How well do first-principles methods describe β-K2SO4-type Cs2SeO4?

Volume
- calculated, r2SCAN+rVV10: 21.06 Å³/atom
- calculated, r²SCAN: 21.84 Å³/atom
- expt.: 21.58 Å³/atom (diffraction)
- expt.: 21.71 Å³/atom (diffraction)

Formation energy
- calculated, r²SCAN: -1.561 eV/atom
- calculated, r2SCAN+rVV10: -1.62 eV/atom
- expt.: -272.34 kcal/mol, or -1.6871 eV/atom (formation enthalpy, 298 K)
- expt.: -1138.7 kJ/mol, or -1.686 eV/atom (formation enthalpy, single crystal, 298.15 K, solution calorimetry)

Density
- calculated, r2SCAN+rVV10: 4.6 g/cm³
- calculated, r²SCAN: 4.44 g/cm³
- expt.: 4.45 g/cm³
- expt.: 4.4528 g/cm³ (293 K)